Simulation summary

crystal & space group & case & method & remark & result & experiment \\
\hline
orthorhombic AlAsO$_{4}$ & Cmcm & - & r²SCAN & - & mean atomic volume 10.5 Å3/atom & AlAsO4 (P3121): volume 13.68 Å³/atom (diffraction) \\
orthorhombic Y$_{3}$GaO$_{6}$ & Cmc2$_{1}$ & at a pressure of 12 GPa & GGA-PBEsol & - & mean atomic volume 12.2 Å3/atom & - \\
tetragonal TiW & I4/mmm & - & r²SCAN+SOC & - & electronic density of states near the Fermi level (within about 0.2 eV) 1.310 states/eV per atom & - \\
orthorhombic NbPt$_{2}$ & Immm & (001)-plane biaxial strain: +1.6% & rVV10 & - & mean atomic volume 17.0 Å3/atom & unstrained NbPt2 (Immm): volume 15.60 Å³/atom (diffraction) \\
rhombohedral NaAgPbSnCl$_{6}$ & R3 & - & GGA-PBEsol & doubtful: two programs disagree under PBEsol & linear birefringence (e-ray index minus o-ray index) -0.035 & - \\
Mg3CdZn4Se8 & P3m1 & - & HSE & doubtful: it includes the strain energy of another functional's geometry & enthalpy of formation -1.04 eV atom⁻¹ & - \\
C11b Cr2Al & I4/mmm & -1.6% biaxial strain in the (110) plane & HSE & - & electronic density of states near the Fermi level (within about 0.2 eV) 0.469 states/eV per atom; average v$_{F}$ 4.877 10⁵ m/s; strain energy E$_{s}$ 9.035 meV per atom; mean in-plane stress σ$_{∥}$ (positive = tensile) -7.249 GPa & - \\
tetragonal BeCu$_{2}$Br$_{4}$ & I$\bar{4}$2m & - & GGA-PBEsol & - & effective mass of electrons 0.25 m₀ & - \\